Computed values

nickeline (nickel arsenide) in #194, (11-20) surface, 5.5 Å thin film | DFT (LDA) | calculated energy band gap 0.0 eV; vs observed: bulk NiAs (niccolite, P63/mmc): band gap = 0 eV (metallic, no gap)
AuInTe2 in R3m, (11-20) surface, 4.6 Å film | PET-OMAD-S (machine-learned potential) | E_surf 0.1 J/m^2
wurtzite GaSb in P63mc, (10-10) surface, 11.2 Å film | DFT-PBEsol | nearest-neighbor distance averaged over all atoms 2.616 Å | slab thickness between the outermost nuclei 9.290 Å | minimum interatomic distance 2.570 Å
SnBiSbTe4 in #3 | DFT-PBE | formation energy -0.1 eV per atom
germanium monotelluride, (11-20)-oriented slab, around 13 angstroms thick, outermost germanium swapped out for cadmium | DFT-r2SCAN | ionisation energy 4.8 eV
CoAgAl2 in #99, (110) surface, 6.8 Å thin film | DFT-PBEsol | density of states within about 0.2 eV of the Fermi energy 0.585 states/eV per atom | maximum spin magnetic moment on a single atom 0.000 μ_B
In3Al3As5P in #8 | r²SCAN+D3(BJ) (remark: doubtful: it includes the strain energy of another functional's geometry) | formation energy -0.5 eV per atom
ordered W0.5Mo0.5Ge, (10-10)-oriented slab, around 8 angstroms thick, outermost germanium swapped out for silicon | DFT (LDA) | work function 4.7 eV
lanthanum oxyselenide in #164, neutral oxygen monovacancy, 30-site supercell, all Δμ = 0 relative to the elemental phases | DFT-r2SCAN (remark: doubtful: it includes the strain energy of another functional's geometry) | defect formation enthalpy ΔH_f 6.8 eV
Bi2Te3, sheet | DFT-PBEsol | ionisation energy 5.4 eV
alpha-tungsten(VI) oxide in #129, neutral oxygen monovacancy (next to 1 W), supercell size: 32 atoms, chemical potential limit: W-rich | RPBE (remark: doubtful: it includes the strain energy of another functional's geometry) | defect formation enthalpy ΔH_f 0.9 eV
corundum-type indium(III) oxide, (0001) surface, 4.9 Å thin film | DFT-PBE | ionisation energy 5.6 eV; vs observed: In2O3 (Ia-3): ionisation energy = 8.15 eV
TaNbO4 in Pmmm | DFT-PBEsol | formation energy -2.6 eV per atom
PtZnSn2 in #164 | PET-OMAD-S (machine-learned potential) (remark: without LO-TO splitting) | highest phonon wavenumber at q = 0 (without LO–TO splitting) 225 cm^-1
zinc-blende ZnS in #216, (110) surface, 11.4 Å thin film | DFT-r2SCAN | ionisation energy 6.3 eV; vs observed: ionisation energy = 7.5 eV ((110) face, photoemission)
calcium zirconium sulfide in #62, (010) surface, 3.7 Å thin film | DFT (LDA) | E_vac − E_CBM 4.4 eV
Fe2Co3 in I4/mmm, (001) surface, 7.1 Å film | MACE-MPA-0 (machine-learned potential) | E_surf 2.5 J/m^2
copper(II) oxide in #131, (101) surface, 7.7 Å thin film | DFT-PBE | work function 5.4 eV; vs observed: CuO (C2/c): work function = 5.34 eV (photoelectric threshold of semiconductor, surface possibly not fully clean)
ordered AlTe0.5Se0.5, two-dimensional crystal | DFT-PBEsol (remark: doubtful) | E_vac − E_CBM 3.7 eV
ordered Al0.75Ga0.25As0.5Sb0.5 in #6 | DFT-r2SCAN | volumetric mass density 4.336 g/cm³ | nearest-neighbor distance averaged over all atoms 2.526 Å | unit-cell edge length a 7.255 Å | unit cell dimension b 4.191 Å | lattice constant c 13.92 Å | ∠(a, c) of the conventional cell 100.0 °
cubic barium chloride in #225 | DFT-r2SCAN | unit-cell edge length a 7.333 Å; vs observed: a = 7.34 Å (fluorite)
ordered W0.5Mo0.5S1.5Se0.5 in #6, two-dimensional crystal, thickness 1 layer | DFT (LDA) (remark: doubtful) | ionisation energy 5.9 eV
MgPb3I8 in #10, neutral lead monovacancy (site 2 of 2), 24-site supercell, all Δμ = 0 relative to the elemental phases | PBE+rVV10L (remark: doubtful: it includes the strain energy of another functional's geometry) | defect formation enthalpy ΔH_f 3.3 eV
Ga3BP4 in P-43m | DFT (LDA) | direction-averaged hole mass m_h (harmonic mean) 0.320 m0